Formula	Symmetry	Case	Functional	Remark	Result	experimental value
copper sulphate	-	neutral O vacancy (2-fold site) in a sheet, 24-atom host supercell	PBEsol	-	largest spin moment on one atom 0.602 μB	-
tetragonal Ni2PtCo	P4mm	(110) face, 7.4 Å thick film	PBEsol	-	mean distance to the nearest neighbour 2.399 Å; distance between the film's outermost nuclei 5.663 Å; shortest distance between two atoms 2.309 Å	-
Ca3N2	P-3m1	(11-20) surface, 9.6 Å film	HSE06	-	mean distance to the nearest neighbour 2.314 Å; distance between the film's outermost nuclei 8.109 Å; shortest distance between two atoms 2.254 Å	-
tetragonal Sn3Pd12W	P4/mmm	Pt-for-Pd substitution (site 3 of 5), 8.33% Pt doping	PBEsol	-	density of states within about 0.4 eV of the Fermi level 0.503 states/eV per atom	-
LaRhPdSbAs	-	(100) film, about 9 Å thick (on the ordered crystal's own axes), with Cu for the outermost Rh	PBEsol	-	density of states within about 0.2 eV of the Fermi level 0.422 states/eV per atom	-
orthorhombic Nb2Ba2O7	Cmc21	Sn-for-Nb substitution (6-fold site), 1 of 8 replaced	PBEsol	doubtful: it relaxed to a cell whose proportions differ from the given one's by over 8%	net spin moment of the cell 1 μB; largest spin moment on one atom 0.400 μB	-
tetragonal ordered Cd0.2Zn0.8O	I-4	-	r²SCAN	-	hole mass (harmonic mean over directions) 0.402 m_e	-
ZnTi2N MAX phase	-	C-for-N substitution, 1 of 8 replaced	r²SCAN	-	substitution energy 1.81 eV	-
hexagonal GaMo4GeC2	P-6m2	-	r²SCAN+SOC	-	density of states within about 0.2 eV of the Fermi level 0.517 states/eV per atom	-
Hf2ZrS3Se3	P31m	sheet, 2 layers	r²SCAN	-	hole mass (harmonic mean over directions) 0.229 m_e	-
hexagonal BiCa	P63/mmc	(10-10) face, 12.6 Å thick film	HSE06	doubtful: it includes the strain energy of another functional's geometry	surface energy 0.47 J/m2	-
monoclinic MoWSnS6	Cm	freestanding sheet, layer number N = 1	HSE06+D3	-	calculated band gap 1.07 eV	-
trigonal ordered SnS1.6Se0.4	P-3m1	-	HLE17	-	calculated widest gap near the Fermi level 1.091 eV; calculated gap between filled and empty levels 1.091 eV	SnS1.6Se0.4 (alloy, P-3m1): optical gap 1.9 eV (300 K, piezoreflectance)
ZnMnAsO	P4/nmm	-	HSE06	-	largest spin moment on one atom 4.011 μB	-
orthorhombic MnCrSb2O8	Cmmm	(010) face, 9.9 Å thick film	HSE06	not the ground state	net magnetic moment 0.58 μB/atom	-
Pd9Al2Bi	P4/mmm	Sn substituting for Bi, 1 in 4	PBEsol	-	substitution energy -1.03 eV	-
PtRh8	-	(110)-oriented film, ~11 Å thick ({100} of the parent cubic lattice), outermost Rh replaced by Ir	r²SCAN	-	work function 5.72 eV	-
triclinic MoTi4	P-1	-	r²SCAN	-	lattice constant a 4.354 Å; lattice constant b 4.717 Å; lattice constant c 8.418 Å	-
cubic TaTi3N	Pm-3m	-	HSEsol	-	calculated band gap 0.00 eV	-
orthorhombic Ti4N3	Cmmm	-	r²SCAN	-	lattice constant a 5.956 Å; lattice constant b 8.406 Å; lattice constant c 2.999 Å	-
trigonal Ni2SrF6	P-31m	(11-20) face, 7.8 Å thick film	HSE06	-	mean distance to the nearest neighbour 2.012 Å; distance between the film's outermost nuclei 6.928 Å; shortest distance between two atoms 1.910 Å	-
tetragonal PdKCsH4	I-4m2	(100) face, 15.2 Å thick film	HSE06	-	calculated band gap 3.65 eV	-
Ge2STe	P21/m	(100) surface, 11.5 Å film	PBEsol	-	electron affinity 3.65 eV	-
orthorhombic Bi2PdRuHf2	Fdd2	-	Hartree-Fock	-	calculated widest gap near the Fermi level 4.446 eV; calculated gap between filled and empty levels 4.446 eV	-